compound & space group & theory & result & observed \\
\hline
Rb3LaU2S6 & C2/m & r²SCAN+rVV10 & site moments (La) 0.05 μB; site moments (U) 2.58 μB & - \\
Ba4AgGe & C2/c & r²SCAN & site moments (Ag) 0.06 μB & - \\
FrPtTeO6 & P312 & r²SCAN & site moments (Pt) 0.30 μB & - \\
rhombohedral Na₃CoCr₃Se₈ & R3̄m & r²SCAN & site moments (Co) 0.13 μB; site moments (Cr) 2.88 μB & - \\
monoclinic Cs₂PaI₈ & C2/m & r²SCAN+rVV10 & site moments (Pa) 0.10 μB & - \\
tetragonal TiNi₉Al₂ & P4/mmm & r²SCAN & site moments (Ti) -0.11 μB & - \\
tetragonal Y₂Ni₂Pt₅Zn & P4/mbm & r²SCAN & site moments (Ni) 0.28 μB & - \\
hexagonal Sc₆CrBi₂ & P6̄2m & r²SCAN & site moments (Cr) -3.12 μB & - \\
GaAmTeO6 & P-31c & r²SCAN & site moments (Am) 5.50 μB & - \\
trigonal BaFePuO₆ & P3̄1c & r²SCAN+U & site moments (Fe) 3.96 μB; site moments (Pu) 1.30 μB & - \\
tetragonal Y₄NiRu₃ & I4/mmm & r²SCAN & site moments (Y) -0.03 μB; site moments (Ni) 0.46 μB & - \\
rhombohedral CrSCl & R3m & r²SCAN+rVV10 & site moments (Cr) 2.78 μB; site moments (S) -0.13 μB & - \\
LaCeI5 & P21/m & r²SCAN+rVV10 & site moments (La) 0.18 μB; site moments (Ce) 1.33 μB & - \\
tetragonal Ti₅VZn₂ & I4/mmm & r²SCAN & site moments (V) -1.70 μB & - \\
tetragonal NiIr₂Pt & I4̄m2 & r²SCAN & site moments (Ni) 0.69 μB; site moments (Pt) 0.05 μB & - \\
rhombohedral KCeSe₂ & R3̄m & r²SCAN+rVV10 & site moments (Ce) 1.01 μB & - \\
cubic Sc₇Bi & Fm3̄m & r²SCAN & site moments (Bi) -0.04 μB & - \\
orthorhombic MnFeCo₆ & Amm2 & r²SCAN & site moments (Mn) 3.37 μB; site moments (Fe) 3.00 μB & - \\
Sc2Ni2Rh4B & I4/mmm & r²SCAN & site moments (Sc) -0.07 μB; site moments (Ni) 0.59 μB; site moments (Rh) 0.24 μB & - \\
orthorhombic EuMgSi & Pnma & r²SCAN & site moments (Eu) 6.83 μB; site moments (Si) -0.11 μB & ordered moment = 6.74 μB (for Eu, 5.5 K, neutron powder diffraction) \\
orthorhombic C₆H₆N₄NiS₂ & P2₁2₁2₁ & r²SCAN+rVV10 & site moments (Ni) 1.58 μB & - \\
monoclinic K₂MnCr₂Te₆ & C2/m & r²SCAN+rVV10 & site moments (Mn) 3.68 μB; site moments (Cr) 3.16 μB & - \\
CuNiV4O12 & C2 & r²SCAN+U & site moments (Cu) 0.69 μB; site moments (Ni) 1.68 μB & - \\
PbUNbO6 & P-31c & r²SCAN+U & site moments (U) 0.90 μB & - \\
tetragonal HfTiMn₂ & P4/mmm & r²SCAN & site moments (Hf) -0.43 μB; site moments (Ti) -1.19 μB; site moments (Mn) 3.04 μB & - \\
tetragonal Gd₄ReBr₄ & P4/ncc & r²SCAN+rVV10 & site moments (Gd) 7.13 μB; site moments (Re) -0.64 μB & - \\
Y2TaNbSi2 & P-4m2 & r²SCAN & site moments (Y) 0.22 μB; site moments (Ta) 0.03 μB; site moments (Nb) 0.04 μB & - \\
trigonal Np₂CmO₆ & P3̄m1 & r²SCAN & site moments (Np) 2.24 μB; site moments (Cm) 6.43 μB & - \\
rhombohedral Am₆TeO₁₂ & R3̄ & r²SCAN & site moments (Am) 5.32 μB & - \\
Tl2Co(SO4)2·6H2O & P21/c & r²SCAN+U & site moments (Co) 2.64 μB & - \\
ThAs & Pm-3m & r²SCAN & site moments (Th) 0.29 μB & - \\
triclinic Eu₂Cu(SO₄)₂(TeO₃)₂ & P1̄ & r²SCAN & site moments (Eu) 6.09 μB; site moments (Cu) 0.50 μB & - \\